First-principles data

- TmNb3MoS8 in Cmcm, (001) surface: r2SCAN (remark: may be polar) surface energy 1.1 J/m^2
- Ni$_3$SiY$_4$ in #25: r2SCAN ⟨γ⟩_Wulff 1.13 J/m^2, surface area fraction of the dominant form on the equilibrium crystal shape 47 %, degree of flatness of the equilibrium particle shape 1.27, equilibrium crystal shape (ECS) elongation 1.03, sphericity of the equilibrium crystal shape 0.90, energy of formation of a 5 nm nanocrystal -0.311 eV/atom
- BaNi5Ga3 in Pmma: r2SCAN average volume per atom 16 Å3/atom
- Al$_2$CaLi$_2$MgN$_4$ in #7: r2SCAN total magnetic moment per atom 0.0 μB/atom
- Ca3MgS4 in Cmmm: HSE06 calculated bandgap 3.6 eV
- AlFe$_3$Ni$_5$ in #65: r2SCAN largest local moment 3.00 Bohr magnetons, saturation magnetic polarisation J$_s$ 1.32 T, absolute spin polarisation at the Fermi level 52 %, magnetic energy difference ΔE = E$_{other}$ − E$_{FM}$ (lowest-energy other order) 40 meV per magnetic atom
- Al$_4$NaPt$_2$ in #164: r2SCAN density 6.28 g/cm³, atomisation energy per atom 4.62 eV/atom, DOS at E$_F$ 0.319 per eV per atom
- AsBi$_7$Ni$_4$O$_{24}$ in #13: r2SCAN+U E$_f$ -1.1 eV/atom
- Si$_2$ZnZr$_2$ in #59: r2SCAN rigidity modulus 66 GPa, modulus of elasticity in tension 166 GPa
- SrCu2Al2 in I4/mmm: r2SCAN E$_f$ -0.2 eV/atom
- Ag$_2$S$_4$W in #121, (001)-oriented surface, against: water: band alignment (HSE06, as a correction to r2SCAN+rVV10) HER driving force of conduction-band electrons at pH 7 from HSE06 -0.23 eV, band-edge overpotential for oxygen evolution χ(O₂) at pH 7 (HSE06) 0.96 eV, lower of the HER and OER driving forces at pH 7 for the most stable facet (HSE06) -0.23 eV
- O$_7$Ra$_2$Ta$_2$ in #63, (010)-oriented surface: r2SCAN+rVV10 surface energy 0.5 J/m^2
- Bi$_2$O$_3$ in #11: r2SCAN+rVV10 average volume per atom 19 Å3/atom [observed: Bi2O3 (P-421c): volume = 16.88 Å³/atom (diffraction)]
- GeSi in P-3m1: r2SCAN average volume per atom 21 Å3/atom
- B$_3$HfLaO$_{10}$Si in #7: HSE06 calculated E$_g$ (direct) 6.46 eV, density 5.63 g/cm³, E$_{hull}$ (compound itself excluded from the hull) 79 meV atom⁻¹
- TiPd4In3 in Pmmn: r2SCAN E$_f$ -0.6 eV/atom